formula & symmetry & system & method & remark & result & observed \\
\hline
PtAg & #123 & - & r²SCAN & - & calculated Eg 0.00 eV & - \\
MgZn2S3 & Cm & Cm order & PBE & - & calculated Eg 2.51 eV & - \\
silicon(IV) oxide & #141 & - & PET-OMAD-S (machine-learned potential) & - & cell volume per atom 8.6 A^3/atom & SiO2 (P3221): volume 12.55 Å³/atom (diffraction) \\
LiFe6SnGe3 & R3m & -2.4% biaxial strain in the (0001) plane, other dimensions held & SevenNet-l3i5 (machine-learned potential) & - & strain-induced change in total energy 12.92 meV atom⁻¹; mean in-plane stress σ∥ (positive = tensile) -6.906 GPa & - \\
zinc aluminum sulfide & #227 & - & PBEsol & - & ΔEf -1.07 eV per atom & - \\
TaMoSe3Te & #156 & - & PBE+D3(BJ) & - & ΔEf -0.58 eV per atom & - \\
KLaSn2O6 & P4/mmm & +6.75% shear strain between [110] and [001] & HSE06@PBE & - & calculated Eg 3.15 eV & - \\
Pb3ZnS2Te2 & P4/mmm & - & MACE-MPA-0 (machine-learned potential) & - & softest optical mode frequency at q = 0 (negative if unstable) -88.02 cm-1 & - \\
BiSbSeTe2 & - & sheet, +1% biaxial strain in its plane & PBEsol & - & strain-induced change in total energy 1.496 meV atom⁻¹; avg. in-plane σ2D (tension > 0) 0.771 N/m & - \\
ordered Sn0.5Si0.5O2 & #113 & - & PBE & without LO-TO splitting & highest phonon wavenumber at q = 0 (without LO–TO splitting) 816 cm-1 & - \\
SrAl2Ge2 & P-3m1 & on the lattice of CaAl2Ge2 & PBEsol & - & ρ0λ along c 76.80 10⁻¹⁶ Ω m² & - \\
aluminium nitride & - & two-dimensional structure & PBEsol & - & valence band maximum below the vacuum level 5.41 eV & - \\
ordered Sc0.75Al0.25N & #11 & -2.4% biaxial strain parallel to (001) & r²SCAN & - & longest center-to-vertex distance in the Al coordination polyhedron 2.149 angstrom; strain component in the direction normal to (001) 0.940 % & - \\
In4PAsSb2 & R3m & +3% shear strain between [1-100] and [0001] & PET-OMat-S (machine-learned potential) & - & strain-induced change in total energy 1.726 meV atom⁻¹; shear stress σs 0.572 GPa & - \\
AgIn & #12 & - & PBEsol & - & bulk modulus B 69 GPa & - \\
Hf2CSi & #59 & pressure: 6 GPa & r²SCAN & - & cell volume per atom 15.1 A^3/atom & - \\
Cr3SiO8 & #47 & uniaxial strain ε = +0.8% along [001] & PBE & - & unit-cell parameter a 2.843 angstrom; unit cell dimension b 6.236 angstrom; unit-cell edge length c 6.315 angstrom; ρ 4.629 g/cm³; ⟨dNN⟩ 1.866 angstrom; d_min(O–first shell) 1.835 angstrom & - \\
Ge2SeTe & Pmn21 & +3.38% shear strain between [001] and [010] & r²SCAN+rVV10 & - & mh* (harmonic average over directions) 0.205 m0; strain-induced change in total energy 1.215 meV atom⁻¹; shear stress σs 0.432 GPa & - \\
LaCo2Si & #166 & - & PET-OMat-S (machine-learned potential) & - & C44 16.68 GPa; VRH Poisson's ratio 0.323; vL (polycrystal) 4.253 km s⁻¹; S-wave velocity of the polycrystalline material 2.174 km s⁻¹; elastic-constant Debye temperature TD 279.7 K & - \\
Cd2SnSe2Te & I4/mmm & - & PBE & doubtful: it includes the strain energy of another functional's geometry & ΔEf -0.34 eV per atom & - \\
MnP-type platinum monosilicide & - & +2% biaxial strain parallel to (001) & PBE & - & unit-cell parameter a 5.770 angstrom; unit cell dimension b 3.708 angstrom; unit-cell edge length c 5.872 angstrom; ρ 11.80 g/cm³; ⟨dNN⟩ 2.441 angstrom; d_min(Si–first shell) 2.441 angstrom & PtSi (Pnma): a = 5.595, b = 3.603, c = 5.932 Å (diffraction, on the paper's own axes); unstrained PtSi (orthorhombic, Pnma): density 12.4 g/cm³ (298 K) \\
InAlPSb & #25 & uniaxial strain ε = -1% along [001] & PBEsol & - & longest center-to-vertex distance in the P coordination polyhedron 2.578 angstrom; average transverse strain 0.339 % & - \\
h-boron nitride & #194 & -2.4% biaxial strain parallel to (0001) & LDA (VWN) & - & average electron effective mass 0.51 m0 & - \\
Li2TaNbO6 & R-3 & +3% biaxial strain in the (0001) plane & HSE06@PBE & - & calculated smallest direct gap 4.650 eV & - \\
ScGaB2N4 & P-42m & +1.6% uniaxial strain along [110] & PBEsol & - & average electron effective mass 1.04 m0 & - \\
Ni3Ga2VO8 & R-3m & - & PBE+U & - & cell volume per atom 10.5 A^3/atom & - \\
TiNbVN3 & #44 & +1.5% biaxial strain parallel to (100) & LDA & - & longest center-to-vertex distance in the Ti coordination polyhedron 2.139 angstrom; strain component in the direction normal to (100) -1.031 % & - \\
rocksalt lead monotelluride & #225 & uniaxial strain ε = +1% along [001] & PW91 & - & cell volume per atom 35.4 A^3/atom & unstrained PbTe (Fm-3m): volume 33.36 Å³/atom (120 K, diffraction) \\
ScPb2NbO6 & Pmm2 & -4.5% biaxial strain in the (010) plane & PBE & - & cell volume per atom 13.7 A^3/atom & - \\
NiSi & Pmmn & - & PBEsol & - & unit-cell parameter a 2.963 angstrom; unit cell dimension b 3.264 angstrom; unit-cell edge length c 4.677 angstrom; ρ 6.372 g/cm³; ⟨dNN⟩ 2.334 angstrom & a = 3.027 Å (powder XRD, on the paper's own axes); NiSi (Pnma): density 5.93 g/cm³ \\
HfNbSi2 & #166 & - & TPSS & doubtful: it includes the strain energy of another functional's geometry & ΔEf -0.39 eV per atom & - \\
Nb2SeS & P-6m2 & - & PBEsol & - & cell volume per atom 16.2 A^3/atom & - \\